Simulation summary

MgCr2Se4 in Fd-3m | r2SCAN meta-GGA | maximum magnetic moment on an individual atom 2.95 Bohr magnetons | magnetisation μ_0M 0.45 T | energetic preference for ferromagnetism over the lowest-lying alternative ordering 14 meV per magnetic atom
Fe4Ni3 in P-1 | PBEsol+DMFT at 600 K with a fixed double counting, paramagnetic | band gap of the paramagnetic state from DMFT 0.0 eV | largest single-axis instantaneous local moment from dynamical mean-field theory 2.52 Bohr magnetons | largest persistent on-site moment along one axis in the paramagnetic DMFT solution 2.10 Bohr magnetons
Ca3Ni7C2 in R-3m | r2SCAN meta-GGA | bulk modulus B 117 GPa
Ta5B6 in Cmmm | r2SCAN meta-GGA | magnetic moment per atom 0.00 μ_B/atom
PrUN2 in R-3m | r2SCAN meta-GGA | bulk modulus B 159 GPa
Tb3ThC2 in R-3m | optB86b-vdW (remark: 4f moments left out) | magnetic moment per atom 0.00 μ_B/atom
Rb3AuGe4 in Pmmn, start: r²SCAN | G₀W₀@r²SCAN | lowest direct QP gap from one-shot GW starting from r2SCAN 1.77 eV | smallest vertical gap minus band gap by single-shot GW on r2SCAN orbitals 0.14 eV
Mg2VF6 in P42/mnm | r²SCAN+U (remark: the magnetic order is undecided) | magnetic moment per atom 0.33 μ_B/atom
NaBr in P63/mmc | r2SCAN meta-GGA | volumetric mass density 2.66 g cm⁻³ | energy above the lowest-energy combination of other phases 56 meV per atom | cohesive energy E_c 2.95 eV per atom [experiment: NaBr (Fm-3m): density 3.205 g/cm³; NaBr (NaCl type, Fm-3m): cohesive energy 3 eV per atom]
inverse trirutile V2WO6 | r2SCAN meta-GGA | volume per atom 10.5 Å3/atom [experiment: volume 10.55 Å³/atom (diffraction)]
CsNdCdTe3 in Cmcm | G0W0 with the Wannier-Mott model (from r²SCAN) (remark: with the binding by the Wannier-Mott model; 4f levels left out) | calculated optical band gap (G0W0-BSE) 2.75 eV | energy of the lowest-lying direct excitonic state at the G₀W₀+BSE level 2.79 eV
NdCo12B6 (01-12) in R-3m | r2SCAN meta-GGA | surface energy σ 2.63 J/m2
MgPdTe in F-43m, (210) surface | r2SCAN meta-GGA | surface energy σ 0.70 J/m2
Ti8C3N2 (0001) in R-3m | r2SCAN meta-GGA | work function φ 4.68 eV
chalcopyrite MgSiAs2 | r2SCAN meta-GGA | r2SCAN electronic dielectric constant 8.66
Ta2ReOs in Fm-3m | r2SCAN meta-GGA | bulk modulus B 305 GPa
Ti2Co5SiB2 in P4/mbm | r2SCAN meta-GGA | magnetic moment per atom 0.25 μ_B/atom
Ti3Zn2O (211) in P4132 | r2SCAN meta-GGA | surface energy σ 1.98 J/m2
Mn5Fe in Cmmm | r2SCAN meta-GGA | modulus of rigidity (G) 57 GPa | tensile modulus 139 GPa
Ba3Nb2O7 in I4/mmm | r2SCAN meta-GGA | volumetric mass density 6.49 g cm⁻³ | energy above the lowest-energy combination of other phases -2 meV per atom | cohesive energy E_c 6.29 eV per atom | density of states at the Fermi energy 0.23 per eV per atom
Cr9FeB6 in I4/m | r2SCAN meta-GGA | modulus of rigidity (G) 199 GPa | tensile modulus 467 GPa
Mn5Al in P4/mmm | r2SCAN meta-GGA | modulus of rigidity (G) 58 GPa | tensile modulus 135 GPa
cotunnite-type SrH2 in Pnma | r2SCAN meta-GGA | bulk modulus B 39 GPa [experiment: SrH2 (P63/mmc): bulk modulus 42.4 GPa (extrapolated to zero pressure from above about 7 GPa, at room temperature, by x-ray diffraction under compression, on a powder)]
CsLi2(OH)3 in P21/m | the RPA on the volume (on r²SCAN's orbitals) | V_RPA 11.34 Å3/atom
MgVF5 in C2/c | r²SCAN+U | volumetric mass density 3.29 g cm⁻³ | energy above the lowest-energy combination of other phases 37 meV per atom
PbZrO4 in Cmmm | r2SCAN meta-GGA | E_form -2.31 eV per atom
chalcopyrite MgSnP2 | AFQMC on cohesion (with the RPA's size correction) | E_coh (AFQMC) 3.43 eV per atom | relative correlation contribution to the cohesive energy 47 %
rhombohedral LiNbO3 in R3c | HSE06 hybrid DFT | magnetic moment per atom 0.00 μ_B/atom
Ho4InS2 in Cmcm | r²SCAN+rVV10 | volume per atom 24.2 Å3/atom
AgCd2GaSe4 in I-42m | r²SCAN+rVV10 | modulus of rigidity (G) 16 GPa | tensile modulus 43 GPa
InAl3N4 in Cm | HSE06 hybrid DFT | calculated min. direct gap 3.51 eV
Sc2GeSe in I41/amd | r2SCAN meta-GGA | E_form -1.43 eV per atom